Computed values

1. cubic strontium titanate: SevenNet-0 (machine-learned potential) volume 12.3 Å³ per atom; vs experiment: volume 11.91 Å³/atom (diffraction)
2. hcp sodium: PBEsol+D3(BJ) density of states within about 0.2 eV of the Fermi level 0.442 states/eV per atom, mean Fermi velocity 10.77 10⁵ m/s
3. ordered InBr₀.₅I₀.₅ (010) (#38), film thickness 9.3 Å: PET-MAD-S 1.6 (machine-learned potential) surface energy 0.15 J/m²
4. Pb3S2Se (Immm), (001) surface, 12.7 Å film: MACE-MPA-0 (machine-learned potential) surface energy 0.24 J/m²